Simulation summary

When Ir3AgCu4 (Cm) is calculated with PET-OMAD-S (machine-learned potential), the volume is 13.2 Å³ per atom. We ran r2SCAN+rVV10 on ordered FeIr₂Ga₀.₅Al₀.₅ (P4/mmm) and found that its volume is 13.5 Å³ per atom. When C₄H₉P₇ (P2₁/m) is calculated with HSE06+D3(BJ), the volume is 14.3 Å³ per atom. We ran MACE-MPA-0 (machine-learned potential) on HfScIr₂ (Pm-3m) and found that its volume is 17.3 Å³ per atom. We ran PET-MAD-S 1.6+D3(BJ) (machine-learned potential) on BSe (Fmm2) and found that its volume is 16.0 Å³ per atom. We ran MACE-MPA-0 (machine-learned potential) on ZrCoGe (Pnma) (+1% (001) biaxial strain) and found that its volume is 15.8 Å³ per atom. We ran PET-OMat-S (machine-learned potential) on Hf₄CrFe₃ (P4/mmm) and found that its volume is 15.8 Å³ per atom. We ran GGA-PBEsol on Li₃SbTe₄ (Cmmm) and found that its volume is 24.7 Å³ per atom. When LiCuZnHfS₄ (P222) is calculated with r²SCAN, the volume is 20.4 Å³ per atom. We ran SevenNet-l3i5 (machine-learned potential) on Tl₂LiAlH₆ (Fm-3m) and found that its volume is 12.5 Å³ per atom. When NiPtCuAl₃ (Pmm2) is calculated with PET-OMat-S (machine-learned potential), the volume is 16.3 Å³ per atom. We ran HSE on NbNi₄Co (F-43m) (remark: doubtful) and found that its volume is 11.9 Å³ per atom. When YTaN2O (P21/c) is calculated with GGA-PBEsol, the volume is 12.3 Å³ per atom. We ran GGA-PBEsol on NaFeP (P4/nmm) (at 4.5 GPa) and found that its volume is 14.8 Å³ per atom. Measurements on C52H32N6 (P-1) find a volume of 10.63 Å³/atom (295 K, diffraction). When C₅₂H₃₂N₆ (P-1) is calculated with HSE06+D3, the volume is 10.3 Å³ per atom. We ran MS1 on Au2CdZn (P4/mmm) (started as Cmmm) and found that its volume is 16.9 Å³ per atom. We ran GGA-PBEsol on Ca2Pd6Ga (C2/m) (+2% uniaxial strain along [100]) and found that its volume is 17.7 Å³ per atom. When stannite Cu2HgSiTe4 (I-42m) (-1% uniaxial strain along [100]) is calculated with HSE, the volume is 28.1 Å³ per atom. When Ba₂ScBiSn₂O₉ (Cmmm) is calculated with MACE-MPA-0 (machine-learned potential), the volume is 14.2 Å³ per atom. As measured, TiAu (Pm-3m) has a volume of 17.23 Å³/atom (diffraction). We ran r2SCAN+rVV10 on B2 TiAu (Pm-3m) and found that its volume is 17.1 Å³ per atom. We ran r²SCAN on TiNiAl6 (C2/m) (C2/m order with 50% unlike pairs) and found that its volume is 14.8 Å³ per atom. We ran OFR2 on TiPd₂ (I4/mmm) (at 5 GPa) and found that its volume is 14.6 Å³ per atom. When V₂MoGe₂ (P4/mbm) (+2% (110) biaxial strain) is calculated with HSE, the volume is 14.5 Å³ per atom. When HfPtGe (Pnma) (+1.5% (010) biaxial strain) is calculated with HSE, the volume is 17.0 Å³ per atom.